DFT results

Crystal  Space group  Case  Functional  Remark  Theoretical Eg [eV]  experiment
gallium(III) arsenide  P6_3mc, No. 186  on the lattice of InAs  WC  -  0.0  unstrained GaAs (phase not stated): band gap 1.42 eV (298 K, direct, high purity)
Al2PAs  R3m, No. 160  on the lattice of Ga2PAs  DFT-PBEsol  -  1.2  -
Ni2TlS2  I4/mmm, No. 139  -  DFT (LDA)  -  0.0  band gap 0 eV (a metal, no gap)
cristobalite-like boron orthophosphate  -  -  GW (G0W0@PBE)  -  10.5  -
yttrium monoaluminate  R-3, No. 148  +1.5% biaxial strain in the (0001) plane, other dimensions held  vdW-DF-cx  -  4.7  -
HfMo2TiO8  P2/m, No. 10  +1% uniaxial strain along [001]  DFT-HSE06  -  0.0  -
PdAuAgSn  R-3m  -  DFT-PBE  -  0.0  -
BAl7N8  Cm, No. 8  -  DFT-PBEsol  -  4.1  -
Na2CuLaCl6  Fm-3m, No. 225  at 2 GPa  DFT-PBE  -  1.2  -
cadmium(II) telluride  P6_3mc, No. 186  -  HSE06@PBE  -  1.5  CdTe (zinc blende, F-43m): band gap 1.47 eV (298 K)
Fe4AsP  P4mm  +1.2% biaxial strain in the (001) plane  revPBE  -  0.0  -
Ge4SSeTe2  -  sheet  HSE06@PBE  -  1.2  -
3R-molybdenum(IV) selenide  R3m, No. 160  -1% biaxial strain in the (0001) plane  DFT (LDA)  -  0.8  MoSe2 (3-layer polytype, R3m): optical gap 1.4 eV (nanostructure, 2 layers, 4 K, photoluminescence)
AuCu5Sn6  P-3m1, No. 164  at 4 GPa  DFT-PBEsol  -  0.0  -
In2GaSb3Se9  -  freestanding sheet  HSE06@PBE  -  1.3  -
Ag3Cu3Sn2  Pmm2, No. 25  +1.5% biaxial strain in the (100) plane, other dimensions held  DFT-r2SCAN  -  0.0  -
MoVS4  P-6m2, No. 187  +3% biaxial strain in the (0001) plane  PBE+D3(BJ)  -  0.0  -
spinel CdGa2O4  Fd-3m  -2% uniaxial strain along [110]  DFT (LDA)  -  1.4  unstrained CdGa2O4 (Fd-3m): band gap 3.5 eV (powder, diffuse reflectance)
GeSi5N8  Pm, No. 6  -2.4% biaxial strain in the (100) plane  DFT-r2SCAN  -  4.9  -
SrLaNiO4  Cmcm, No. 63  -  PW91  -  0.0  -
CoPdNi  P3m1, No. 156  -3% biaxial strain in the (11-20) plane  DFT-PBE  -  0.0  -
GeSi2O6  C222, No. 21  at 6 GPa  r2SCAN+rVV10  -  5.2  -
potassium tetrafluoroargentate(II)  C2/m, No. 12  -  optB88-vdW  -  0.0  -
MgCdZn2O4  Pm  +2% biaxial strain in the (100) plane  DFT-PBE  -  0.8  -
As4S3Te3  -  freestanding sheet  DFT-PBEsol  doubtful: the gap is so narrow that the bands may be crossed or inverted  0.1  -
LuYAl2O6  P4/mmm, No. 123  -  HSE06@PBE  -  4.8  -
In2Al2GaAs5  C2, No. 5  -  HSE06@PBE  -  1.4  -
WMo3S8  Pmm2, No. 25  -2.4% biaxial strain in the (010) plane  HSE06@PBE  -  1.3  -
lithium chromium titanium oxide  Imma, No. 74  +0.8% biaxial strain in the (010) plane  DFT (LDA)  -  0.9  -
orthorhombic perovskite barium titanium oxide  -  -2.4% biaxial strain in the (001) plane  GW (G0W0@PBE)  -  3.6  unstrained BaTiO3 (P4mm): band gap 3.2 eV
Zn3SeTe2  P-3m1, No. 164  -  DFT-PBE  -  0.0  -
Au2V3S6Te  P-62m, No. 189  -  DFT-r2SCAN  -  0.0  -